LaMgSn2 in I-42m, compare: mixture by RPBE => V_RPBE 28.47 Å³/atom, ΔEf (RPBE) -0.543 eV/atom
InAu6Mg3 in P21/m, #11, neutral Mg-site vacancy, magnesium chemical potential at its upper limit by PBEsol => formation energy E_f 1.23 eV
Sn6Mn6Sm in P6/mmm, #191 by r2SCAN (remark: 4f moments left out; the magnetic order is undecided) => magnetization M 1.63 μB/atom; vs expt.: Sn6Mn6Sm (Immm): saturation moment per atom = 1 μB (2 K, magnetization isotherms)
Sc2SiSe in Cmcm, #63 by r2SCAN => shear modulus G 63 GPa, modulus of elasticity 153 GPa
Sc4SbS3 in R-3m, #166 by r2SCAN => magnetization M 0.00 μB/atom
YBiTe3 in R3m by vdW-DF-cx => vacuum potential step across an isolated monolayer 1.09 eV
Ga7PdCe2 in P4mm, #99, (112) slab by r2SCAN (remark: on the PdGa side of (112), S next to Ce, H to Ce and Pd) => r2SCAN H2S* dissociation barrier 0.01 eV, r2SCAN TS energy for H2S dissociation relative to the gas-phase molecule and clean surface -0.633 eV
NiGe2 (nickel digermanide) in Cmce, #64 by RPBE (remark: on (111)) => areal double-layer capacitance Cdl from DFT-RPBE 15.2 μF/cm², potential of zero charge (RPBE) -0.23 V
Al2ZnSe2S2 in C2, #5 by r2SCAN => magnetization M 0.00 μB/atom
A15 Nb3Si in Pm-3n, #223, (310) slab by PBEsol => work function φ 4.07 eV
scheelite-type europium(II) molybdate, (213) slab by r2SCAN+U+rVV10 => surface energy 0.95 J/m2
Ti3O4 in I4/mmm, #139 by PBEsol => calculated electronic band gap 0.00 eV
Ag2ZnSiS4 in Pc by a search for surface states (r2SCAN) => surface band gap (semilocal DFT) 2.19 eV
CaMg(AsO4)F in C2/c by r2SCANh => calculated min. direct gap 6.16 eV, theoretical density 3.83 g cm⁻³, decomposition energy ΔEd (compound minus competing phases) -31 meV per atom; vs expt.: density = 3.77 g/cm³ (tilasite, measured specific gravity)
Al8Cd7MgSb8Te8 in P1, #1 by HSEsol => formation enthalpy -0.41 eV/atom
V5W3O20 in P1 by r2SCAN+U => calculated min. direct gap 0.75 eV